When Ta2WB4 in Immm is calculated with HISS, the cell volume per atom is 9.9 Å^3/atom.

We ran PET-OMat-S (machine-learned potential) on Mg5Cu3 in Cmmm and found that its cell volume per atom is 17.0 Å^3/atom.

We ran r²SCAN on SnGe5Si2 in Amm2 and found that its cell volume per atom is 23.5 Å^3/atom.

We ran r²SCAN on In4SnO8 in C2/m and found that its cell volume per atom is 14.4 Å^3/atom.

When Hf4RhGa in P4/mmm is calculated with r²SCAN, the cell volume per atom is 19.1 Å^3/atom.

We ran GGA-PBEsol on NbTi2SiC4 in P3m1 and found that its cell volume per atom is 12.5 Å^3/atom.

When Rb4SSe in P4/mmm (-1% biaxial strain in the (001) plane) is calculated with GAM, the cell volume per atom is 42.3 Å^3/atom.

When RbScO2 in P63/mmc is calculated with PET-OMAD-S (machine-learned potential), the cell volume per atom is 14.3 Å^3/atom. In experiments on it, the volume is 14.63 Å³/atom (diffraction).

When K2Ca2BiAs in P4mm (-0.75% biaxial strain in the (001) plane) is calculated with r²SCAN, the cell volume per atom is 36.7 Å^3/atom.

We ran GGA-PBEsol on GaAl4N2Sb3 in I-4m2 and found that its cell volume per atom is 19.4 Å^3/atom.

We ran HSE06 on TiIr2Al in I4/mmm and found that its cell volume per atom is 14.1 Å^3/atom.

When BaTeF6 in C2/m is calculated with GGA-PBEsol, the cell volume per atom is 25.0 Å^3/atom. Measurements on BaTeF6 (Fdd2) find a volume of 16.11 Å³/atom (diffraction).

We ran PET-MAD-S 1.6 (machine-learned potential) on Au3CuAg2 in C2/m (+1.5% uniaxial strain along [010]) and found that its cell volume per atom is 16.6 Å^3/atom.

When RuWO4 in I41md is calculated with r²SCAN, the cell volume per atom is 10.9 Å^3/atom.

We ran HSE06 on ZnAg3Zr4Bi4 in I4mm and found that its cell volume per atom is 24.2 Å^3/atom.

When GeS2 in P63mc is calculated with r2SCAN+D3(BJ), the cell volume per atom is 19.7 Å^3/atom. Measurements on GeS2 (I-42d) find a volume of 22.88 Å³/atom (diffraction).